r2SCAN+D3(BJ) gives Janus SnSSe (P3m1) (+3% uniaxial strain along [11-20]) an atomic volume of 25 Å³ per atom. vdW-DF3-opt2 gives Al1 Ni4 Zn3 (I4/mmm, #139) (at a pressure of 7.5 GPa) an atomic volume of 11 Å³ per atom. r2SCAN predicts that Br2 Cl1 Cs3 (Cmcm, #63) has an atomic volume of 47 Å³ per atom. r2SCAN+rVV10+SOC gives Cd1 Cu2 S2 Se2 Ti1 (C2, #5) an atomic volume of 21 Å³ per atom. HSE06 predicts that C6 Mo1 Si5 (P3m1, #156) has an atomic volume of 11 Å³ per atom. PET-MAD-S 1.6 (machine-learned potential) gives B2 O6 Pt1 Sr1 (R-3, #148) (biaxially strained by +2% in the (11-20) plane) an atomic volume of 12 Å³ per atom. r2SCAN gives Ba2 O6 Sc1 Ta1 (P4/mmm, #123) an atomic volume of 14 Å³ per atom. GFN1-xTB (tight binding) gives 4H-SiC (P63mc) (-2.4% biaxial strain in the (0001) plane) an atomic volume of 11 Å³ per atom. When unstrained SiC (R3m) is measured, the volume is 10.33 Å³/atom (diffraction). PBEsol gives Cs3RbAu2P2 (Pm) (+3% biaxial strain in the (001) plane) an atomic volume of 33 Å³ per atom. PET-OMAD-S (machine-learned potential) predicts that Be1 Hg1 S3 Zn1 (Imm2, #44) has an atomic volume of 19 Å³ per atom. HSE06 gives trinickel carbide (Ni3C) (R-3c, #167) (ε_[11-20] = +2%, uniaxial) an atomic volume of 10 Å³ per atom. HSE06 predicts that Mo1 Nb3 W4 (Cm, #8) (biaxially strained by +1.5% in the (001) plane) has an atomic volume of 17 Å³ per atom.